First-principles data

Formula & Symmetry & Functional & Result & measured \\
\hline
Ag2AlIO6 & R3 & r2SCAN+rVV10 & shear modulus 21 GPa; Young's modulus 60 GPa & - \\
Mo2PdCu & I4/mmm & r²SCAN & theoretical band gap 0.00 eV & - \\
Ag4CdFe2TiO8 & C2/m & r²SCAN & lead of parallel spins over the best other order -46 meV per magnetic atom & - \\
CuFeVO5 & Pnnm & r²SCAN & density 3.86 g/cm³; energy above competing phases 8 meV/atom; cohesive energy 5.25 eV/atom & - \\
magnesium sulphide & P-43m & r²SCAN & volume 25.8 Å³ per atom & MgS (Fm-3m): volume = 17.61 Å³/atom (diffraction) \\
Fe3ScIr2O9 & P63/mcm & r²SCAN & density 7.44 g/cm³; energy above competing phases 135 meV/atom; cohesive energy 5.49 eV/atom & - \\
wurtzite indium(III) phosphide & - & HSE & theoretical band gap 1.48 eV & InP (P63mc): band gap = 1.42 eV (nanostructure, 300 K, photoluminescence) \\
Co6Ni4Pd3Cu11 & P4mm & r²SCAN & shear modulus 71 GPa; Young's modulus 189 GPa & - \\